revTPSS run on B33 ZrNi (Cmcm) finished: a-axis length = 3.263 angstrom, b-axis length = 9.900 angstrom, cell length c = 4.027 angstrom [experimental value: a = 3.268, b = 9.937, c = 4.101 Å (diffraction, on the paper's own axes)]
r²SCAN+D4 run on CsCl-type ScCu finished: a-axis length = 3.224 angstrom [experimental value: a = 3.257 Å (experimental lattice constant quoted from earlier work)]
optB88-vdW run on Cu2Sb-type Mn2Sb finished: a-axis length = 3.926 angstrom, cell length c = 6.422 angstrom [experimental value: a = 4.08, c = 6.56 Å (Cu2Sb type)]
rVV10 run on KIn(TeO3)2 (Pnma, no. 62) finished: a-axis length = 13.367 angstrom, b-axis length = 5.945 angstrom, cell length c = 8.272 angstrom [experimental value: a = 13.304, b = 5.834, c = 8.251 Å (298 K, diffraction, on the paper's own axes)]
BEEF-vdW run on galenobismutite (PbBi2S4) (remark: it relaxed far from the starting structure) finished: a-axis length = 12.462 angstrom, b-axis length = 4.096 angstrom, cell length c = 14.992 angstrom [experimental value: a = 11.802, b = 4.076, c = 14.569 Å (diffraction, on the paper's own axes)]
r²SCAN+rVV10 run on Cs2In2(Te4O10)(TeO3)2 (P-1, no. 2) finished: a-axis length = 5.806 angstrom, b-axis length = 7.705 angstrom, cell length c = 11.281 angstrom, α = 79.61 deg, crystallographic angle β = 89.35 deg, interaxial angle gamma = 68.94 deg
vdW-DF-cx run on MgBr2 (P-3m1, no. 164) finished: a-axis length = 3.838 angstrom, cell length c = 6.321 angstrom [experimental value: a = 3.82 Å (CdI2 type)]
rVV10 run on TbMnO3 (Pnma, no. 62) finished: a-axis length = 5.941 angstrom, b-axis length = 7.413 angstrom, cell length c = 5.315 angstrom [experimental value: a = 5.302, b = 5.856, c = 7.4 Å (orthorhombic distorted perovskite, 300 K, Pbnm setting, powder neutron diffraction, on the paper's own axes)]
RPBE run on hcp Sc (P6_3/mmc, no. 194) finished: a-axis length = 3.341 angstrom, cell length c = 5.315 angstrom [experimental value: a = 3.309, c = 5.255 Å (hcp)]
B3LYP run on CsCl-type CsBr finished: a-axis length = 4.455 angstrom [experimental value: a = 4.286 Å (CsCl type, 298 K)]
r²SCAN+rVV10 run on GdRh2Si2 (I4/mmm, no. 139) finished: a-axis length = 4.037 angstrom, cell length c = 9.993 angstrom [experimental value: a = 4.042, c = 9.986 Å (ThCr2Si2-type tetragonal, powder X-ray diffraction)]
r²SCAN0 run on InF3 (R-3c) finished: a-axis length = 5.431 angstrom, cell length c = 14.372 angstrom [experimental value: a = 5.419, c = 14.43 Å (VF3 type)]
vdW-DF-cx run on zinc-blende GaSb (F-43m) finished: a-axis length = 6.131 angstrom [experimental value: a = 6.096 Å (cubic, 300 K)]
GGA-PBE run on Ni2HfGa (Fm-3m) finished: a-axis length = 6.088 angstrom [experimental value: a = 6.045 Å (diffraction)]
HSE run on alpha-BeH2 (Ibam) finished: a-axis length = 4.127 angstrom, b-axis length = 8.926 angstrom, cell length c = 7.621 angstrom [experimental value: a = 4.16, b = 9.082, c = 7.707 Å (diffraction, on the paper's own axes)]
vdW-DF-cx run on Ti2InC (P6_3/mmc, no. 194) finished: a-axis length = 3.115 angstrom, cell length c = 14.027 angstrom [experimental value: a = 3.13, c = 14.06 Å (MAX phase)]